Computed values

BaTiS4 (C2/c), (001) surface, 11.1 Å film; HSE06; computed smallest direct gap: 2.428 eV
ReO3-type CaZrF₆, (001) surface, 12.8 Å thin film; HSE06; computed smallest direct gap: 8.880 eV
GaAlS₃ (Pnma), (010) surface, 7.1 Å thin film; vdW-DF2; computed smallest direct gap: 2.570 eV
HfTeSe₄ (P2/m), ultrathin sheet, 1L nanosheet; r2SCAN+D3(BJ); computed smallest direct gap: 1.241 eV
MgZn2P2 (P-3m1), (11-20) surface, 5.9 Å film; HISS; computed smallest direct gap: 1.606 eV
TlI₃ (Pnma), (010) surface, 12.4 Å thin film; HSE12s; computed smallest direct gap: 2.573 eV
KAg₂PSe₄ (I4̄2m), (100) surface, 3.4 Å thin film; HSE06; computed smallest direct gap: 2.975 eV
GaAl4AsSb4 (R3m), (11-20) surface, 4.3 Å film; PBEsol; computed smallest direct gap: 1.545 eV
Mg₃Se₂Te (Cc), (010) surface, 13.0 Å thin film; r2SCAN+rVV10; computed smallest direct gap: 3.080 eV
KHg₂AlS₄ (I222), (100) surface, 12.8 Å thin film; HSEsol+SOC; computed smallest direct gap: 3.088 eV
HPN₂ (P2₁2₁2₁); HISS; computed smallest direct gap: 7.082 eV
zinc-blende CdSe (F-43m), (110) surface, 6.5 Å film; PBE0@PBE; computed smallest direct gap: 2.978 eV [experimental value: bulk CdSe (sphalerite, F-43m): band gap = 1.7 eV (300 K, direct)]
PbSbO₂I (P2₁/m); HSEsol; computed smallest direct gap: 3.154 eV; hole mass (harmonic mean over directions): 1.050 m_e [experimental value: PbSbO2I (alloy, I4/mmm): band gap = 2.48 eV (UV/Vis diffuse reflectance)]
B₂NP (Pmn2₁), (100) surface, 10.0 Å thin film; GW (G0W0 from PBEsol); computed smallest direct gap: 3.019 eV
BaAs₃ (P2₁/c); HSEsol; computed smallest direct gap: 1.783 eV
HgZn₃S₄ (P3m1), (112̄0) surface, 9.6 Å thin film; r2SCAN+rVV10; computed smallest direct gap: 2.006 eV
YInSe3 (P21/m); HLE16; computed smallest direct gap: 1.862 eV
CdGeO₃ (C2/c), (001) surface, 7.9 Å thin film; LDA; computed smallest direct gap: 0.897 eV
Cu₂AlBS₄ (I4̄); HSE06; computed smallest direct gap: 3.022 eV
K₂PbSnAs₂ (P3m1); r2SCAN; computed smallest direct gap: 0.643 eV
FrPbSb (C2/m), (110) surface, 8.6 Å film; r2SCAN+SOC; computed smallest direct gap: 0.636 eV
arsenopyrite-type FeAsSe, (100) surface, 10.7 Å thin film; HSE06; computed smallest direct gap: 1.105 eV [experimental value: bulk FeAsSe (arsenopyrite type, P21/c): band gap = 0.6 eV (ceramic, thermal gap, from data at 600-900 K, resistivity versus temperature)]
LiGeBiTe₃ (P3m1), (112̄0) surface, 4.3 Å thin film; HSE06; computed smallest direct gap: 1.913 eV
Na2HgF4 (C2/m); vdW-DF3-opt2; computed smallest direct gap: 2.611 eV